How well do first-principles methods describe Gd8CrTe13Cl (Cmc21)?

Volume: calculated: r2SCAN+rVV10 28.87 Å³/atom | measured: 28.62 Å³/atom (153 K, diffraction)